Calculated properties

Within r2SCAN, BaHfAs2O8 [C2/m] (remark: doubtful) is found to have a harmonic average of the effective mass of holes over crystal directions of 3.655 m_e. Measurements on HfGeO4 (I41/a) find a bulk modulus of 242 GPa (high-pressure angle-dispersive powder X-ray diffraction). HfGeO₄ [I-4m2] was studied in PBEsol, where its B0 equals 185 GPa. Within r2SCAN, Cs3KAuI2Cl [Pm] is found to have a lowest optical-branch frequency at the BZ center (negative for an imaginary mode) of 21.98 cm-1, a mean clamped-ion dielectric constant of 2.812 and a direction-averaged n(0) of 1.677. Within PBEsol, Ti₂LiAl₃ [Cmmm] (remark: without LO-TO splitting) is found to have a highest Γ-point phonon frequency of 432 cm-1. Ti₂CuAl₃ [Pm] was studied in HSE06, where its B0 equals 118 GPa. Within r2SCAN, AgZnPO₄ [I-4] (+1.6% equibiaxial strain in (001)) is found to have a computed minimum direct energy gap of 2.817 eV. Within HSE06, RuPt [P4/mmm] (+2.25% shear strain between [100] and [001]) is found to have a computed E_gap of 0.00 eV. Within HSE06, Ba₂Ag₂AsBi [P-6m2] is found to have a B0 of 41 GPa.